chromium aluminum carbide MAX phase, Ir-for-Al substitution, site fraction 1/8 by PBEsol → DOS near E<sub>F</sub> (about ±0.4 eV) 0.859 states/eV per atom, spin polarisation near the Fermi level -0.86 %, M<sub>tot</sub> per cell 1.385 μ_B, largest atomic spin magnetic moment 0.438 μ_B
CuSn<sub>2</sub>Sb<sub>3</sub> [Cc], In-for-Sn substitution (site 2 of 2), site fraction 1/12 by r²SCAN → DOS near E<sub>F</sub> (about ±0.4 eV) 0.173 states/eV per atom
Mg<sub>3</sub>Pt<sub>2</sub>Au [P4/mmm], neutral Au-site vacancy, 54-atom host supercell by HSE12s (remark: doubtful) → DOS near E<sub>F</sub> (about ±0.4 eV) 0.213 states/eV per atom
MnCoGe [Cmcm] by PBEsol → DOS near E<sub>F</sub> (about ±0.4 eV) 0.778 states/eV per atom, spin polarisation near the Fermi level -11.18 %, largest atomic spin magnetic moment 2.477 μ_B; vs experiment: MnCoGe (hexagonal Ni2In-type, P63/mmc): ordered moment = 2.4 μB (for Mn, NMR)
TaIr<sub>2</sub>Cu [P4/mmm] by HISS → DOS near E<sub>F</sub> (about ±0.4 eV) 0.170 states/eV per atom
La<sub>2</sub>Pt<sub>4</sub>Al<sub>3</sub>Si [P-4m2] by r2SCAN+rVV10 → DOS near E<sub>F</sub> (about ±0.4 eV) 0.558 states/eV per atom
NbMo<sub>3</sub>S<sub>4</sub>Se<sub>4</sub> [P-6m2], Sb-for-Mo substitution (next to 3 S and 3 Se), Sb doping level: 16.7% by vdW-DF2 → DOS near E<sub>F</sub> (about ±0.4 eV) 0.313 states/eV per atom
La<sub>3</sub>Sn<sub>4</sub>Bi [I4/mcm] by rMS-RPBEl → DOS near E<sub>F</sub> (about ±0.4 eV) 0.571 states/eV per atom
W<sub>2</sub>TiMoTe<sub>8</sub> [P1] by HSEsol → DOS near E<sub>F</sub> (about ±0.4 eV) 0.313 states/eV per atom
SrPd3CuB [P6/mmm], neutral Cu monovacancy (V_Cu), 36 atoms per supercell by r²SCAN → DOS near E<sub>F</sub> (about ±0.4 eV) 0.285 states/eV per atom
BaSrCa<sub>2</sub>Pt [P4/mmm], neutral antisite Ca on the Ba sublattice, 30-atom host supercell by PBEsol → DOS near E<sub>F</sub> (about ±0.4 eV) 0.780 states/eV per atom
SnSi5 [P3m1] by r²SCAN → DOS near E<sub>F</sub> (about ±0.4 eV) 0.083 states/eV per atom
Ti<sub>8</sub>Al<sub>2</sub>CN<sub>5</sub> [P-3m1], O-for-N substitution (site 3 of 3), O doping level: 20% by r²SCAN → DOS near E<sub>F</sub> (about ±0.4 eV) 0.370 states/eV per atom
Nb<sub>3</sub>Mo<sub>9</sub>S<sub>6</sub>As<sub>2</sub>Se<sub>16</sub> [P321], middle dopant–dopant configuration by HISS → DOS near E<sub>F</sub> (about ±0.4 eV) 0.311 states/eV per atom
HfTa<sub>3</sub>V<sub>8</sub> [P3m1], neutral antisite vanadium on the Ta sublattice (next to 1 Hf, 3 Ta and 12 V), 36-atom host supercell by HSE12s → DOS near E<sub>F</sub> (about ±0.4 eV) 1.088 states/eV per atom
Mg<sub>3</sub>Pd<sub>4</sub>Al [I4/mmm], neutral Pd-site vacancy, 32-atom host supercell by PBEsol → DOS near E<sub>F</sub> (about ±0.4 eV) 0.387 states/eV per atom
RuO2 [Pa-3], Cr substituting for Ru, 1 in 8 by PBEsol → DOS near E<sub>F</sub> (about ±0.4 eV) 0.566 states/eV per atom, spin polarisation near the Fermi level -2.42 %, M<sub>tot</sub> per cell 1.704 μ_B, largest atomic spin magnetic moment 1.830 μ_B
pyrite-type iridium oxide, P-for-O substitution, site fraction 1/16 by r²SCAN → DOS near E<sub>F</sub> (about ±0.4 eV) 0.587 states/eV per atom
Sc<sub>3</sub>Pd<sub>2</sub> [R-3], Hf-for-Sc substitution (10-fold site), site fraction 1/18 by HSE06 → DOS near E<sub>F</sub> (about ±0.4 eV) 0.788 states/eV per atom
CaAg<sub>2</sub>Zn<sub>2</sub> [I4/mmm], neutral Ca-site vacancy, 25-atom host supercell by PBEsol → DOS near E<sub>F</sub> (about ±0.4 eV) 0.430 states/eV per atom
NbMoCo4 [P-6m2] by BEEF-vdW (remark: doubtful: the cells may be in different spin or electronic states, so their differences needn't come from the stated change) → DOS near E<sub>F</sub> (about ±0.4 eV) 1.581 states/eV per atom
Y<sub>3</sub>MnAl<sub>3</sub>Ge<sub>2</sub> [P-62m], neutral antisite Y on the Al sublattice, 27-atom host supercell by HSE12s (remark: not the ground state) → DOS near E<sub>F</sub> (about ±0.4 eV) 0.393 states/eV per atom, spin polarisation near the Fermi level -8.95 %, M<sub>tot</sub> per cell 10.2 μ_B, largest atomic spin magnetic moment 4.232 μ_B
IrGaAl<sub>4</sub> [Fddd] by HSE06 → DOS near E<sub>F</sub> (about ±0.4 eV) 0.275 states/eV per atom
Rh2Al5 [P63/mmc], Ti substituting for Rh (12-fold site), 1 in 8 by HSE06 → DOS near E<sub>F</sub> (about ±0.4 eV) 0.253 states/eV per atom